Computed values

indium gallium aluminum nitride (InGa3Al4N8) in P3m1, Ge_Al center (site 4 of 4), 1 in 12
functional: PET-OMat-S (machine-learned potential)
ΔE_sub: 2.81 eV

lanthanum scandium rhodium silicide (LaScRhSi2) in I-4m2, (100) facet, 6.2 Å film
functional: r2SCAN meta-GGA
mean density of states in a window of roughly ±0.2 eV centred on E_F: 0.589 states/eV per atom

Y5SnTe4 in I4/m, neutral Sn interstitial, 30-atom cell
functional: DFT (PBEsol)
mean density of states in a window of roughly ±0.4 eV centred on E_F: 0.408 states/eV per atom

Nb4Mo2Si3Ge in Amm2
functional: SCAN
mean density of states in a window of roughly ±0.4 eV centred on E_F: 0.573 states/eV per atom

Ni2CuTe4S2 in Cm
functional: PBEsol+DMFT
maximum dynamically screened moment of a d shell in the paramagnetic state: 0.066 μ_B
max. d-shell μ_inst: 1.038 μ_B
quasi-particle mass in units of the bare band mass: 1.081

La2CoAl8 in P4/mmm, neutral Al vacancy (site 3 of 3), 33-atom cell
functional: DFT (PBEsol)
mean density of states in a window of roughly ±0.4 eV centred on E_F: 0.428 states/eV per atom

lanthanum tin lead oxide (La4SnPbO10) in P2/m
functional: MACE-MPA-0 (machine-learned potential)
V/N: 14.1 Å³ per atom

CaNbO3 in Pnma
functional: OFR2
remark: doubtful: it includes the strain energy of another functional's geometry
heat of formation: -2.93 eV/atom

WMo2Al in P42/mmc
functional: DFT (PBEsol)
mean density of states in a window of roughly ±0.4 eV centred on E_F: 0.419 states/eV per atom
Voigt–Reuss–Hill shear modulus: 137.1 GPa
Young's modulus (Voigt–Reuss–Hill average): 347.7 GPa
elastic constant C11: 477.5 GPa
elastic constant C12: 140.6 GPa
elastic constant C13: 127.1 GPa

manganese germanide (Mn2Ge) in Fmmm
functional: DFT (PBEsol)
net magnetization: 1.28 μ_B/atom

InAl5P2Sb4 in P1, neutral V_P center (next to 3 Al and 1 In), 36-atom cell
functional: r2SCAN meta-GGA
average outward displacement of the defect's nearest neighbors: -0.311 Å
greatest distance moved by any host atom: 1.681 Å

tricopper germanide in Pm-3m, (111) facet, 14.8 Å film
functional: HISS
computed energy band gap: 0.00 eV

Cd5Hg3Se4Te4 in Pm, Ga_Hg center (site 1 of 3), 1 in 6
functional: r2SCAN meta-GGA
a-axis lattice constant: 7.315 Å
cell parameter along the b axis: 4.526 Å
c-axis lattice parameter: 15.48 Å
average nearest-neighbor distance at the 4-coordinate dopant site: 2.547 Å
lattice volume change on a per-atom basis: -0.480 %

palladium platinum nickel germanide (PdPtNi2Ge2) in P4mm, Au_Pd center, 1 in 4
functional: r2SCAN meta-GGA
a-axis lattice constant: 3.664 Å
c-axis lattice parameter: 6.128 Å
average nearest-neighbor distance at the 13-coordinate dopant site: 2.872 Å
lattice volume change on a per-atom basis: 1.331 %

Hf2Sn2S5Te3 in Cm, neutral Sn_i center, 36-atom cell, from the pure elements
functional: DFT (PBEsol)
defect formation energy: -0.30 eV

VCr3 in Cmcm, (001) surface, 4.0 Å film
functional: HSE06 hybrid DFT
WF: 4.65 eV

K2TeBr4 in I4/mmm
functional: PET-MAD-S 1.6 (machine-learned potential)
elastic constant C44: 4.22 GPa
highest Γ-point phonon frequency of the simulation cell: 160.0 cm^-1
Hill-averaged Poisson ratio: 0.279
longitudinal wave speed c_L in a polycrystal: 2.421 km/s
S-wave velocity of the polycrystalline material: 1.341 km/s
Debye temperature from elastic wave velocities: 134.6 K

ordered Ga0.75Al0.25N in R3m, neutral V_Ga center (site 3 of 3), 32-atom cell
functional: DD-PBE0
computed width of the largest electronic gap close to E_F: 1.485 eV
computed HOMO-LUMO gap: 1.485 eV
cell spin magnetic moment: 3 μ_B
max. atomic spin moment m_s: 0.670 μ_B
experiment: Ga0.75Al0.25N (alloy, P63mc): band gap 3.95 eV (film, 106 nm, 300 K, spectroscopic ellipsometry)

silver zinc aluminum telluride (AgZn2AlTe4) in I-42m
functional: r2SCAN meta-GGA
a-axis lattice constant: 6.231 Å
c-axis lattice parameter: 12.20 Å

BaSrCu2Si2 in P-3m1, (11-20) surface, 6.1 Å film
functional: r2SCAN meta-GGA
WF: 2.84 eV

Ba-Ag-Zn compound BaAgZn2 in R-3m, neutral N_i center, 32-atom cell, from the pure elements
functional: MACE-MPA-0 (machine-learned potential)
defect formation energy: -0.09 eV

CaIrO3-type magnesium metasilicate, Cr_Si center, 1 in 12
functional: rMS-RPBEl
computed HOMO-LUMO gap: 0.845 eV

Ti-Al compound Ti8Al3 in C2/m, Zn_Al center (next to 12 Ti), 1 in 9
functional: HSE06 hybrid DFT
ΔE_sub: 0.73 eV

diyttrium triselenide in C2/m, neutral V_Se center (site 2 of 2), 30-atom cell
functional: r2SCAN+D3(BJ)-ATM
remark: doubtful: the moment doesn't fit the electron count, so bands are partly filled on this k-mesh
computed width of the largest electronic gap close to E_F: 0.998 eV
computed HOMO-LUMO gap: 0.000 eV